PBEsol run on Y2ScInN4 [P2/m], -2.4% biaxial strain in the (001) plane, other dimensions held (remark: without LO-TO splitting) finished: top zone-centre optical mode = 609 cm^-1
PBE run on tetragonal Ta₄MoWCo₂ [P4/mmm, tetragonal], +2.25% biaxial strain in the (110) plane, other dimensions held finished: calculated band gap = 0.00 eV
RPBE run on rhombohedral KAsO₂ (potassium arsenite) [R-3m, rhombohedral] finished: lowest zone-center optical phonon frequency (negative if imaginary) = -196.9 cm^-1
WC run on SnSi3O8 [Fmm2], at 3 GPa finished: CBM effective mass = 4.59 m₀
LDA run on tetragonal RuNiGa₂ [P4/mmm, tetragonal] finished: lattice constant a = 2.971 Å, cell length c = 5.607 Å, theoretical density = 10.04 g/cm^3, mean nearest-neighbour distance = 2.518 Å
PBEsol run on trigonal Pb₆SeTe₅ [P-3m1, trigonal] (remark: doubtful) finished: CBM effective mass = 0.12 m₀
HSEsol+SOC run on tetragonal In₂AsP [P-4m2, tetragonal], -1.2% biaxial strain in the (001) plane finished: calculated direct band gap = 0.735 eV
rVV10 run on tetragonal Pb₂ZnCl₆ [I4/mmm, tetragonal] finished: calculated band gap = 2.12 eV
r2SCAN+D3(BJ) run on rhombohedral AsI₃ (arsenic triiodide) [R-3, rhombohedral], +1% uniaxial strain along [1-100] finished: volume = 38.9 Å3/atom; vs observed: unstrained AsI3 (R-3): volume 40.19 Å³/atom (diffraction)
GW (G0W0 from PBE) run on trigonal WSSe [P-3m1, trigonal] finished: calculated direct band gap = 2.217 eV; vs observed: WSSe (alloy, P63/mmc): optical gap 1.77 eV (1 layer, micro-photoluminescence peak)
SCAN run on tetragonal Ga₂AsBi [P-4m2, tetragonal], at 0.5 GPa finished: electronic DOS in a window of about ±0.2 eV centered on the Fermi energy = 0.390 states/eV per atom, avg. Fermi velocity vF = 10.41 10⁵ m/s
PBE run on tetragonal BeCdSi₂P₄ [I-4, tetragonal] finished: lattice constant a = 5.396 Å, cell length c = 10.53 Å, theoretical density = 3.267 g/cm^3, mean nearest-neighbour distance = 2.275 Å, shortest P–neighbor distance in the first coordination shell = 2.227 Å, distance from phosphorus to the furthest atom in its first coordination sphere = 2.514 Å
LDA run on monoclinic CoNi₃GeSi₃ [Pm, monoclinic], +1.2% biaxial strain in the (001) plane finished: distance from silicon to the furthest atom in its first coordination sphere = 2.750 Å, ε⊥ (normal to the (001) plane) = -1.192 %
LDA run on rhombohedral KRbCu₂O₃ [R-3m, rhombohedral], at 3 GPa finished: electronic DOS in a window of about ±0.2 eV centered on the Fermi energy = 0.509 states/eV per atom
PBE+U run on orthorhombic In₄Fe₂O₉ [Pbam, orthorhombic] finished: magnetic moment per atom = 0.00 Bohr magnetons per atom
PBEsol run on tetragonal ZrO₂ (zirconium dioxide) [P4₂/nmc, tetragonal], +2% uniaxial strain along [110] finished: εs = 65.4; vs observed: unstrained ZrO2 (tetragonal, P42/nmc): static permittivity 26 (ceramic, 298 K, at 100 kHz)
PET-OMAD-S (machine-learned potential) run on monoclinic TaPtSe₄ [P2/m, monoclinic] (remark: doubtful: it includes the strain energy of another functional's geometry) finished: formation energy from the elements = -0.48 eV/atom
PBE+D3(BJ) run on monoclinic Mo₄S₅Se₃ [Pm, monoclinic], -0.8% biaxial strain in the (001) plane finished: calculated direct band gap = 1.158 eV
LDA run on NbSSe, sheet (remark: doubtful) finished: WF = 6.04 eV
PBE run on WVO4 [Cmmm] finished: magnetic moment per atom = 0.35 Bohr magnetons per atom
HSE06 run on trigonal InGaAlP₃ [P3m1, trigonal], on the lattice of InGaAlAs3 finished: calculated direct band gap = 1.335 eV
SevenNet-l3i5 (machine-learned potential) run on tetragonal Mn₂CoFe [P4/mmm, tetragonal] (remark: doubtful: it relaxed to a cell whose proportions differ from the given one's by over 8%; without LO-TO splitting) finished: top zone-centre optical mode = 275 cm^-1
PBEsol run on WTiO4 [Cmmm], +2% uniaxial strain along [010] finished: volume = 10.9 Å3/atom
r2SCAN+rVV10 run on trigonal Ti₄S₂Se₃Te₃ [P3m1, trigonal] finished: electronic DOS in a window of about ±0.4 eV centered on the Fermi energy = 0.540 states/eV per atom
PBE run on Fe4Co3Ni [Pmm2] finished: magnetic moment per atom = 1.93 Bohr magnetons per atom
LDA run on monoclinic InSbTe₃ [C2/m, monoclinic], on the lattice of BiSbTe3 finished: electronic DOS in a window of about ±0.2 eV centered on the Fermi energy = 0.499 states/eV per atom
PET-OMat-S (machine-learned potential) run on rhombohedral Ru₂RhNiAl₄ [R-3m, rhombohedral], -2% uniaxial strain along [0001] finished: energy difference ΔE with respect to the unstrained lattice = 5.089 meV atom⁻¹, uniaxial stress σ (positive in tension) = -6.393 GPa
PBE run on BiSbSe₂Te, sheet finished: mean 2D Young's modulus = 55.22 N/m
LDA run on rhombohedral Zn₂SnGeO₆ [R3, rhombohedral] finished: calculated direct band gap = 2.153 eV
LDA run on CrNbN2 [R-3m] finished: magnetic moment per atom = 0.44 Bohr magnetons per atom
PBEsol run on triclinic TlKAs₂F₁₂ [P-1, triclinic] (remark: without LO-TO splitting) finished: top zone-centre optical mode = 702 cm^-1
PET-OMat-S (machine-learned potential) run on ScGa2AlN4 [P-42m] finished: lowest zone-center optical phonon frequency (negative if imaginary) = 179.8 cm^-1